Computed values

We ran LDA on the (001) surface of HfP [Fm-3m] (7.9 Å film) (remark: doubtful: it includes the strain energy of another functional's geometry) and found that its surface energy γ is 1.12 J/m^2. We ran RPBE on a film with its surfaces parallel to the (100) planes of tantalum arsenide (thickness ≈ 9 Å, Si substituted for the outermost As) and found that its calculated E$_{gap}$ is 0.00 eV. When GeSn$_2$N$_4$ [P2$_1$/m] is calculated with PBEsol, the a is 8.521 Å, the lattice parameter b is 3.309 Å, the c lattice constant is 8.605 Å, the crystallographic density D$_x$ is 5.730 g cm⁻³, the mean nearest-neighbor separation is 1.923 Å and the cell angle beta (conventional cell) is 119.0 deg. We ran PBEsol on the (11$\bar{2}$0) facet of PbSnSSe [R3m] (4.2 Å thick film) and found that its calculated E$_{gap}$ is 1.33 eV. We ran PBE+rVV10L on a two-dimensional crystal of WSeTe [R3m] (1-layer) (remark: doubtful: it includes the strain energy of another functional's geometry) and found that its heat of formation is -0.20 eV/atom. We ran AM05 on HfWO4 [Pc] (remark: doubtful: it includes the strain energy of another functional's geometry) and found that its heat of formation is -2.55 eV/atom. When a neutral P vacancy (site 1 of 2) in Al5P4As [Cm] (30-atom cell, from the pure elements) is calculated with PBEsol (remark: doubtful: it relaxed to a cell whose proportions differ from the given one's by over 8%), the E$_{form}$ is 4.15 eV. We ran PBE on the (11-20) surface of MgCdZnTe3 [P3m1] (4.5 Å film) and found that its surface energy γ is 0.19 J/m^2. When Rb replacing K in elpasolite-type Cs$_2$KAgF$_6$ (substituted fraction x = 1/4) is calculated with PBEsol (remark: doubtful: the average over energy may be far from the value at the Fermi level itself, and can even change the other way), the average DOS within approximately ±0.4 eV of the Fermi level is 0.546 states/eV per atom. When the (100) facet of W$_5$Mo$_2$ [Fmmm] (7.9 Å thick film) is calculated with PBE, the surface energy γ is 3.78 J/m^2. We ran EAM (force field) on Fe2CoNi [P4/mmm] and found that its cell volume per atom is 11.5 A^3/atom. We ran PBEsol on a neutral C-on-N antisite in Nb2CN [P-3m1] (36-atom cell) and found that its average DOS within approximately ±0.4 eV of the Fermi level is 0.411 states/eV per atom. We ran MACE-MPA-0 (machine-learned potential) on In$_2$Al$_8$P$_5$Sb$_5$ [Cm] and found that its heat of formation is -0.30 eV/atom. We ran PBEsol on LiAg$_3$Mg$_2$C$_4$O$_{12}$ [P1] and found that its crystallographic density D$_x$ is 4.374 g cm⁻³, its mean nearest-neighbor separation is 1.536 Å, its a is 4.910 Å, its lattice parameter b is 6.312 Å, its c lattice constant is 7.969 Å and its average distance d$_{avg}$ from Ag to the 3 nearest atoms is 2.343 Å. We ran PBE on a neutral Ag vacancy in SrAgNiAs2 [I-4m2] (under +2% of biaxial strain in the (001) plane, 25-atom cell, from the pure elements) (remark: doubtful: it includes the strain energy of another functional's geometry) and found that its E$_{form}$ is -1.31 eV. We ran PBEsol+D3(BJ) on wurtzite CdS [P63mc] and found that its cell volume per atom is 24.2 A^3/atom. Experimentally, it has a volume of 25.12 Å³/atom (diffraction). We ran r2SCAN on ordered ZnSe$_{0.5}$S$_{0.5}$ [P$\bar{4}$m2] and found that its Hill shear modulus is 32.68 GPa, its E$_{Hill}$ is 85.08 GPa, its elastic modulus C$_{11}$ is 124.0 GPa, its elastic modulus C$_{12}$ is 32.58 GPa, its elastic modulus C$_{13}$ is 58.01 GPa and its elastic modulus C$_{33}$ is 98.12 GPa. When Pb substituting for Al in Zr2AlAsTe2 [P-4m2] (1 in 4) is calculated with PBEsol, the average DOS within approximately ±0.4 eV of the Fermi level is 0.299 states/eV per atom. We ran SCAN on the (100) facet of titanium dioxide(B) (5.8 Å thick film) and found that its calculated E$_{gap}$ is 3.76 eV. As measured, TiO2 (TiO2 (B), C2/m) has a band gap of 3.0 eV (n-type). We ran PW91 on the (100) facet of Sc$_2$Ni$_2$Sn [P4/mbm] (3.6 Å thick film) and found that its work function is 2.76 eV. We ran PET-OMat-S (machine-learned potential) on the (010) facet of ordered In$_{0.5}$Ga$_{0.5}$As [Cm] (8.4 Å thick film) and found that its surface energy γ is 0.47 J/m^2. We ran r2SCAN on a two-dimensional crystal of In$_6$Te$_3$Se$_2$S [Cm] (layer count 2) (remark: doubtful) and found that its ionization energy is 5.30 eV. When Pd2CoCuIn8 [P422] is calculated with revPBE, the average DOS within approximately ±0.4 eV of the Fermi level is 0.558 states/eV per atom, the Hill shear modulus is 22.14 GPa, the E$_{Hill}$ is 59.60 GPa, the highest zone-center phonon frequency of the computed cell is 196.4 cm-1, the Poisson's ratio from the Hill-averaged bulk and shear moduli is 0.346 and the isotropic aggregate V$_P$ is 3.388 km/s. When a neutral vacancy on the O sublattice (next to 1 Hf) in Ba$_2$HfO$_4$ [I4/mmm] (relative to the pure elements, supercell of 35 atoms) is calculated with PBEsol, the E$_{form}$ is 6.36 eV.